Computed values

Formula, Space group, Case, Theory, Remark, Result, lab value
tetragonal Ni6AlTe2 (nickel aluminum telluride), I4mm, -, revTPSS, doubtful: it includes the strain energy of another functional's geometry, E_form -0.29 eV/atom, -
tetragonal Sc2FeZn4Ge2 (scandium iron zinc germanide), I4/mmm, spins alternating (110) planes, r2SCAN, -, N(E) within ~0.4 eV of EF 0.389 states/eV per atom; maximum local spin moment 2.337 Bohr magnetons, -
trigonal Fe2Co3Ge (iron cobalt germanide), P-3m1, -, AM05+SOC, -, magnetic moment per atom 1.62 μ_B/atom, -
CdHg3S3Se, Amm2, -, Stillinger-Weber (force field), without LO-TO splitting, highest-frequency Γ mode without LO–TO splitting 351 cm^-1, -
wolframite-type MgWO4, -, -1.5% uniaxial strain along [010], SCAN, -, volume 10.8 Å3/atom, unstrained MgWO4 (P2/c): volume = 11.00 Å³/atom (diffraction)
orthorhombic Ru3Co5 intermetallic, Pmm2, -, PBEsol, -, magnetic moment per atom 0.59 μ_B/atom, -
cubic CoAg7 intermetallic, Fm-3m, -, r2SCAN, not the ground state, N(E) within ~0.2 eV of EF 0.289 states/eV per atom; spin polarization near EF -6.98 %; maximum local spin moment 1.949 Bohr magnetons, -
cubic Fe3Si (iron silicide), Fm-3m, -, r2SCAN+SOC, -, magnetic moment per atom 1.50 μ_B/atom, "saturation moment per atom = 1.15 μB (D0_3, polycrystal, 300 K, MPMS magnetometry)"
tetragonal Nb3Pd4 intermetallic, I4/mmm, -, BLYP, -, theoretical bandgap 0.00 eV, -
CuPt-ordered GaP0.5As0.5, R3m, -, PBEsol, without LO-TO splitting, highest-frequency Γ mode without LO–TO splitting 350 cm^-1, -
orthorhombic Ca3SnF2 (calcium tin fluoride), Cmcm, at 0.5 GPa, PBEsol, doubtful, directionally averaged hole effective mass (harmonic mean) 0.980 mₑ, -
monoclinic ordered In0.5Ga0.5S0.75Te0.25, Pm, -, PBEsol, without LO-TO splitting, highest-frequency Γ mode without LO–TO splitting 338 cm^-1, -